[HSE06] Na₂HSI (P2₁/m, No. 11), Cl incorporated on the S sublattice, site fraction 1/8: cell length a = 7.227 Å, lattice parameter b = 4.519 Å, unit-cell parameter c = 7.833 Å, average distance from the dopant site to its nearest neighbor = 2.818 Å, atomic volume change ΔΩ/Ω_0 = 0.032 %
[r²SCAN] Hf₂ZrIrAu₂Al₃ (Amm2, No. 38): cell length a = 4.106 Å, lattice parameter b = 11.69 Å, unit-cell parameter c = 6.706 Å
[r²SCAN] Hf₅BN₄ (I4/m, No. 87), C incorporated on the N sublattice, site fraction 1/12: cell length a = 7.274 Å, unit-cell parameter c = 4.574 Å, average nearest-neighbor distance at the 6-coordinate dopant site = 2.280 Å, atomic volume change ΔΩ/Ω_0 = 0.524 %
[r²SCAN] Mn2Au4Pd3 (C2/m) (remark: not the ground state): cell length a = 9.003 Å, lattice parameter b = 4.014 Å, unit-cell parameter c = 8.451 Å, calculated density = 13.98 g/cc, average nearest-neighbour interatomic distance = 2.792 Å, β (conventional cell) = 108.8 deg
[r²SCAN] Pd₃Bi₂S₂ (I2₁3, No. 199): cell length a = 8.390 Å [observed: a = 8.31 Å (vymazalováite, cubic)]
[HSE06] CuBiTe₃ (Cmc2₁, No. 36): cell length a = 4.464 Å, lattice parameter b = 19.69 Å, unit-cell parameter c = 7.384 Å, calculated density = 6.707 g/cc, average nearest-neighbour interatomic distance = 2.718 Å, avg. distance from Cu to its 4 NNs = 2.609 Å
[GGA-PBEsol] stannite-type copper cadmium tin sulfide: cell length a = 5.534 Å, unit-cell parameter c = 10.81 Å [observed: a = 5.581 Å (tetragonal)]
[r²SCAN] stannite Cu₂CdSiTe₄ (I-42m, No. 121), Cl incorporated on the Te sublattice, site fraction 1/16: cell length a = 6.125 Å, unit-cell parameter c = 11.94 Å, average nearest-neighbor distance at the 4-coordinate dopant site = 2.684 Å, atomic volume change ΔΩ/Ω_0 = -0.041 %
[r²SCAN] La₃SbO₃ (C2/m, No. 12): cell length a = 13.89 Å, lattice parameter b = 4.126 Å, unit-cell parameter c = 12.37 Å, β (conventional cell) = 118.7 deg [observed: a = 13.856, b = 4.105, c = 12.343 Å (293 K, X-ray diffraction, on the paper's own axes)]
[r2SCAN+D3(BJ)] δ-gallium selenide: cell length a = 3.754 Å, unit-cell parameter c = 32.08 Å, calculated density = 5.045 g/cc, average nearest-neighbour interatomic distance = 2.443 Å, average layer-to-layer distance = 8.020 Å [observed: a = 3.755, c = 31.99 Å (hexagonal, c = 32.0 A polytype); GaSe (hexagonal, layered): density = 5.03 g/cm³]
[r²SCAN] Ca₃V₂O₈ (calcium orthovanadate) (C2/m, No. 12), Ta incorporated on the vanadium sublattice, site fraction 1/8: cell length a = 9.955 Å, lattice parameter b = 5.544 Å, unit-cell parameter c = 6.802 Å, average nearest-neighbor distance at the 4-coordinate dopant site = 1.844 Å, atomic volume change ΔΩ/Ω_0 = 1.830 %
[r²SCAN] In₄Ga₃As₄Sb₃ (R3m, No. 160): cell length a = 4.328 Å, unit-cell parameter c = 74.51 Å
[r²SCAN] Ag₄Al₅ (I4/mmm, No. 139): cell length a = 8.599 Å, unit-cell parameter c = 4.023 Å, calculated density = 6.324 g/cc, average nearest-neighbour interatomic distance = 2.792 Å, minimum interatomic distance = 2.776 Å
[GGA-PBEsol] Sc₃AlO₆ (Cmc2₁, No. 36), N incorporated on the O sublattice (site 2 of 4), site fraction 1/24: cell length a = 8.263 Å, lattice parameter b = 10.33 Å, unit-cell parameter c = 5.061 Å, average distance from the dopant site to its nearest neighbor = 1.862 Å, atomic volume change ΔΩ/Ω_0 = 0.619 %
[r²SCAN] Pd4Sn (Fdd2): cell length a = 9.657 Å, lattice parameter b = 13.60 Å, unit-cell parameter c = 4.879 Å, calculated density = 11.29 g/cc, average nearest-neighbour interatomic distance = 2.692 Å, minimum interatomic distance = 2.677 Å
[r²SCAN] Ti₂Fe₃As₂ (R3m, No. 160), Y incorporated on the Ti sublattice (13-fold site), 25% Y substitution: cell length a = 4.107 Å, unit-cell parameter c = 21.82 Å, average nearest-neighbor distance at the 13-coordinate dopant site = 3.035 Å, atomic volume change ΔΩ/Ω_0 = 18.10 %